DFT results

Formula; Symmetry; System; Method; Remark; Result; measured
Fe2O3; R-3c; -; DFT-PBEsol; -; "a 4.711 angstrom; c-axis lattice parameter 13.21 angstrom; ρ_calc 6.265 g/cc; mean nearest-neighbour distance 1.871 angstrom; shortest nearest-neighbor distance 1.871 angstrom"; Fe2O3 (hematite, R-3c): density = 5.25 g/cm³
HfZr2TiN4; Pmm2; -; DFT-r2SCAN; -; density of states within about 0.4 eV of the Fermi energy 0.347 states/eV per atom; -
HfTiV2O8; Cm; neutral missing vanadium atom (5-fold site), 36-atom cell; DFT-r2SCAN; -; "total magnetic moment per cell 1 Bohr magnetons; maximum atom-resolved spin moment 0.579 Bohr magnetons"; -
SnO2; P6_3/mmc; -; DFT-PBEsol; -; volume 29 Å³/atom; SnO2 (P42/mnm): volume = 11.92 Å³/atom (diffraction)
ZrOTe; P2_13; -; DFT-r2SCAN; -; "arithmetic mean of the Voigt and Reuss shear moduli 43.44 GPa; aggregate Young's modulus Y (VRH) 116.0 GPa; elastic constant C11 160.5 GPa; elastic constant C12 95.84 GPa; elastic constant C44 52.96 GPa; Poisson's ratio νH in the Hill approximation 0.335"; -
TiGe2O6(001) surface; C2; 5.9 Å film; DFT-PBE; -; "mean nearest-neighbour distance 1.715 angstrom; slab thickness between the outermost nuclei 4.663 angstrom; shortest nearest-neighbor distance 1.646 angstrom"; -
Sc2GaAlN4; P4/mmm; -; DFT-PBE; -; directionally averaged hole effective mass (harmonic mean) 0.264 m_e; -
CdSnSb2; R3m; -; PBE+D3; -; density of states within about 0.4 eV of the Fermi energy 0.235 states/eV per atom; -
KMgP; P4/nmm; neutral phosphorus interstitial, 24-atom cell, from the pure elements; SevenNet-l3i5 (machine-learned potential); -; formation energy 1.2 eV; -
InAlAsP; P3m1; Sn substituting for As, 1 in 9; DFT-r2SCAN; doubtful: the moment doesn't fit the electron count, so bands are partly filled on this k-mesh; "total magnetic moment per cell 0.501 Bohr magnetons; maximum atom-resolved spin moment 0.111 Bohr magnetons"; -
β-Ge3N4; P63/m; (0001) surface, 6.2 Å film; DFT-PBE; -; VBM depth below vacuum 6.0 eV; -
Ti2Nb5(110) surface; C2/m; 13.5 Å film; DFT (LDA); -; calculated band gap 0.0 eV; -
Ti2NbN3; Immm; -; DFT-PBE; doubtful: it includes the strain energy of another functional's geometry; formation enthalpy -1.5 eV/atom; -
TaTiN2; P-6; bismuth-for-tantalum substitution (3-fold site), 16.7% Bi; LAK; -; density of states within about 0.4 eV of the Fermi energy 0.377 states/eV per atom; -
Ti4Nb3Al9; P4/mmm; zirconium-for-titanium substitution (site 3 of 3), 1 in 8; WC; doubtful: it includes the strain energy of another functional's geometry; energy of substitution -0.1 eV; -
SnMoS4; P-6m2; vanadium-for-molybdenum substitution, 1 in 4; PET-OMAD-S+D3(BJ) (machine-learned potential); -; energy of substitution -0.2 eV; -